Formula	Space group	Case	Theory	Remark	Result	experiment
Ru3Co	Pmm2	-	LAK	-	density of states within about 0.2 eV of the Fermi energy 0.916 states/eV per atom; spin polarization near the Fermi level 8.08 %; maximum local spin moment 2.010 Bohr magnetons	-
VWO5	I4mm	-	DFT (PBE)	doubtful: it includes the strain energy of another functional's geometry	ΔEf -2.10 eV atom⁻¹	-
PtPd2NiSi2 (platinum palladium nickel silicide)	P3m1, No. 156	-	PET-OMat-S (machine-learned potential)	-	lowest zone-centre optic mode frequency (negative when imaginary) 92.55 cm-1	-
39R-carborundum	-	-	DFT (PBEsol)	-	lattice parameter a 3.079 Å; cell length c 98.16 Å; mass per unit volume 3.223 g/cm3; ⟨dNN⟩ 1.885 Å; shortest C–neighbor distance in the first coordination shell 1.884 Å; longest C–X distance (X = first-shell neighbor) 1.893 Å	a = 3.08, c = 83.1 Å (33R); SiC (hexagonal, P63mc): density = 3.2 g/cm³ (300 K)
intermetallic W3Ta3PtAg	Pmmm, No. 47	-	r2SCAN+SOC	-	ΔEf 0.07 eV atom⁻¹	-
intermetallic TiNbRu4Al2	P4/mmm, No. 123	-	LAK	-	theoretical band-gap energy 0.00 eV	-
MgCd2ZnO4 (magnesium cadmium zinc oxide)	Cm, No. 8	-1.5% uniaxial strain along [100]	MACE-MPA-0 (machine-learned potential)	-	volume per atom 14.5 Å3/atom	-
WZrN2 (tungsten zirconium nitride)	P63/mmc, No. 194	-	DFT (PBE)	-	density of states within about 0.2 eV of the Fermi energy 0.480 states/eV per atom	-
CdZrCSe	P3m1, No. 156	+2% uniaxial strain along [0001]	DFT (PBE)	-	volume per atom 23.5 Å3/atom	-
wurtzite gallium(III) antimonide	P63mc, No. 186	-	DFT (PBE)	-	volume per atom 29.9 Å3/atom	-
SnGe2O6	C2, No. 5	-	rigid-ion Morse (force field)	without LO-TO splitting	maximum zone-center phonon frequency (no LO-TO splitting) 1009 cm-1	-
Cu3NbSe2S2	Cmm2	+1% biaxial strain in the (001) plane, other dimensions held	GLLB-SC	-	reciprocal of the direction-averaged inverse hole effective mass 0.668 m_0	-
FeB-type titanium monosilicide	Pnma, No. 62	+2% biaxial strain in the (001) plane	r2SCAN meta-GGA	-	density of states within about 0.2 eV of the Fermi energy 0.271 states/eV per atom	-
HfPt2CoSi4 (hafnium platinum cobalt silicide)	Pm, No. 6	-	DFT (PBE)	-	mass per unit volume 9.983 g/cm3; ⟨dNN⟩ 2.431 Å; lattice parameter a 5.609 Å; lattice parameter b 3.561 Å; cell length c 6.162 Å; interaxial angle β in the conventional cell 91.03 deg	-
NiAs-type molybdenum mononitride	-	+0.5% biaxial strain in the (0001) plane	r2SCAN meta-GGA	-	density of states within about 0.2 eV of the Fermi energy 0.439 states/eV per atom; mean Fermi velocity ⟨vF⟩ 7.306 10⁵ m/s	-
L10 NiPt	P4/mmm, No. 123	-	DFT-LDA	doubtful	density of states within about 0.2 eV of the Fermi energy 1.849 states/eV per atom; spin polarization near the Fermi level -9.14 %; maximum local spin moment 0.217 Bohr magnetons	Ni0.5Pt0.5 (alloy, Fm-3m): ordered moment = 0.28 μB (for Ni, magnetic diffuse neutron scattering)